Calculated properties

When Mg2VO3 (Immm) (+2% uniaxial strain parallel to [010]) is calculated with r2SCAN, the electron effective mass is 0.38 m₀. Experiment gives Na2O (Fm-3m) a formation enthalpy of -99 kcal/mol (298 K). When Na2O (P-3m1) is calculated with HSE06, the enthalpy of formation is -1.05 eV/atom. We ran HSE06 on HfZrSnS6 (R-3) and found that its computed E_g is 1.24 eV. When Nb3Co3Ge2Si (P-62m) (in the Nb3Ru3Ge2Si lattice) is calculated with PBEsol, the mean distance to the closest neighbouring atom is 2.515 Å and the ⟨d_NN⟩ (Co site, 12-fold coordination) is 2.740 Å. When LiCaLuF6 (P3) (+0.8% uniaxial strain parallel to [1-100]) is calculated with PBEsol (remark: doubtful: the differences between the cells may be largely numerical noise or rounding), the electron effective mass is 0.55 m₀. We ran r2SCAN on Rb2GeBr2I2 (I4/mmm) ((001) biaxial strain, ε = +2%) and found that its computed E_g is 1.48 eV. Experiment gives ZnGeAs2 (I-42d) a volume of 22.40 Å³/atom (diffraction). When zinc germanium diarsenide (ZnGeAs2) (Pmm2) is calculated with r2SCAN, the V/N is 22.5 Å3/atom. When ordered Cd0.8Hg0.2O (I4/m) is calculated with MACE-MPA-0 (machine-learned potential), the lowest zone-center optical phonon frequency (negative if imaginary) is 74.70 cm^-1. In experiments on Kr (Fm-3m) at ambient pressure, the band gap is 11.59 eV. We ran MS2 on krypton (Kr) (P6_3/mmc) (at 1.5 GPa) and found that its computed E_g is 8.23 eV. We ran HSE06 on AgPS (Pnma) and found that its a-axis lattice constant is 12.01 Å, its unit-cell edge length b is 3.537 Å, its c is 5.912 Å, its theoretical density is 4.520 g/cm^3, its mean distance to the closest neighbouring atom is 2.186 Å and its shortest P–X distance (X in the first shell) is 2.058 Å. We ran BLYP on Na2TlPO4 (I-42m) (remark: doubtful) and found that its m_h* (harmonic average over directions) is 0.937 m₀. We ran LDA on K2AgCl (Cmcm) and found that its V/N is 30.3 Å3/atom. When C6H8N2O2Se (P2_1/c) is calculated with rVV10, the lowest zone-center optical phonon frequency (negative if imaginary) is 34.77 cm^-1. We ran LDA on NpCo2 (Fd-3m) and found that its enthalpy of formation is -0.03 eV/atom. We ran r2SCAN on BaPt3Cu2 (P6/mmm) and found that its a-axis lattice constant is 5.517 Å, its c is 4.105 Å, its theoretical density is 13.04 g/cm^3 and its mean distance to the closest neighbouring atom is 2.696 Å. When Ba2Ni4Sn3Bi (P-4m2) is calculated with r2SCAN, the theoretical density is 7.893 g/cm^3, the mean distance to the closest neighbouring atom is 2.805 Å, the a-axis lattice constant is 4.643 Å, the c is 10.48 Å and the average distance from the Ni site to its first coordination shell is 2.653 Å. When Ge7Se6Te (C2/m) is calculated with PBEsol, the V/N is 22.1 Å3/atom. We ran HSE06@PBE on cadmium carbodiimide (CdCN2) (I-42d) and found that its computed E_g is 3.74 eV. We ran HSE06 on UPS (I4/mmm) (remark: doubtful: it includes the strain energy of another functional's geometry) and found that its enthalpy of formation is -1.55 eV/atom. When antimonyl bromide (SbOBr) (P4/nmm) ((001) biaxial strain, ε = +3%) is calculated with r2SCAN+rVV10, the electron effective mass is 0.35 m₀. We ran r2SCAN on ordered Al1.5Ga0.5Se3 (Cm) (+3% (001) biaxial strain, out-of-plane dimension fixed) (remark: doubtful) and found that its electron effective mass is 0.33 m₀. Experimentally, Nb3Rh (Pm-3n) has a band gap of 0 eV (A15, a metal, no gap). When Cr3Si-type Nb3Rh is calculated with GW (G₀W₀@PBEsol), the computed E_g is 0.00 eV. We ran HSE06 on BeHg3S4 (P-43m) (at 1 GPa) and found that its energy at which optical absorption first reaches 10 per micrometre is 2.981 eV, its 589 nm reflectivity is 19.99 %, its real refractive index (589 nm) is 2.599, its real refractive index (193 nm) is 2.571 and its optical constant k at λ = 193 nm is 1.055. We ran LDA on hafnium indium carbide MAX phase (remark: doubtful: it includes the strain energy of another functional's geometry) and found that its enthalpy of formation is -0.80 eV/atom. When SnGe9Si2 (P-4m2) is calculated with HSE06 (remark: doubtful: it includes the strain energy of another functional's geometry), the enthalpy of formation is 0.04 eV/atom. When Ag2MgC2O6 (R-3) is calculated with MACE-MPA-0 (machine-learned potential), the lowest zone-center optical phonon frequency (negative if imaginary) is 53.20 cm^-1. When BaCoBi2 (Cmcm) is calculated with LDA, the average DOS within approximately ±0.2 eV of the Fermi level is 0.735 states/eV per atom, the spin polarization ratio near the Fermi energy is -7.56 % and the largest local magnetic moment (spin contribution) is 0.205 μB. We ran PBEsol on Hf3ZrCN2 (R3m) and found that its V/N is 13.4 Å3/atom. We ran r2SCAN on Pt5NiSnSi2 (I-4m2) and found that its enthalpy of formation is -0.61 eV/atom. When Gd2BiO2 (I4/mmm) (strained +3% in shear between [100] and [001]) is calculated with HSE06, the computed E_g is 0.00 eV. We ran r2SCAN on Hf2Pd3Ag (P4mm) and found that its elastic stiffness constant C33 is 258.0 GPa, its elastic stiffness constant C44 is 68.55 GPa, its ν_H is 0.329, its polycrystalline P-wave velocity is 4.427 km/s, its aggregate shear-wave velocity V_S is 2.234 km/s and its Debye temperature (elastic) is 289.2 K. We ran r2SCAN on La2CoNiCu2Si4 (P4mm) ((110) biaxial strain, ε = +1.5%) and found that its V/N is 16.7 Å3/atom.